When NbTaO5 (space group P21/m, No. 11) is calculated with PET-OMAD-S (machine-learned potential), the volume is 13.8 Å³/atom.

We ran GGA-PBEsol on Ba2PCl (space group R-3m, No. 166) (under uniaxial strain of +1.6% in the [11-20] direction, other dimensions fixed) and found that its mean distance to the nearest neighbour is 3.191 Å, its shortest distance from Ba to its first shell of neighbours is 3.140 Å and its longest distance from Ba to its first shell of neighbours is 3.377 Å.

We ran r2SCAN meta-GGA on Ag and found that its density of states within about 0.2 eV of the Fermi level is 0.251 states/eV per atom and its mean Fermi velocity is 14.92 10⁵ m/s.

When YScIn2N4 (space group R-3m) (-3% uniaxial strain along [11-20]) is calculated with GGA-PBEsol (remark: without LO-TO splitting), the top optical phonon is 595 cm-1.

When VFeBa2O6 (space group Pmm2, No. 25) is calculated with MACE-MPA-0 (machine-learned potential) (remark: without LO-TO splitting), the top optical phonon is 718 cm-1.

As measured, unstrained TiO2 (P42/mnm) has a volume of 10.41 Å³/atom (diffraction). When TiO2 (space group P3121) (-0.5% uniaxial strain along [0001]) is calculated with PET-MAD-S 1.6+D3(BJ) (machine-learned potential), the volume is 19.6 Å³/atom.

We ran GGA-PBEsol on ordered In0.4Al0.6As0.6Sb0.4 (space group P1, No. 1) (keeping the Ga2Al3As3Sb2 lattice) and found that its theoretical band gap is 0.00 eV.

When ordered Ga0.5Al0.5N (space group P3m1, No. 156) (keeping the InAlN2 lattice) is calculated with GGA-PBE, the mean electron mass is 0.17 m_e.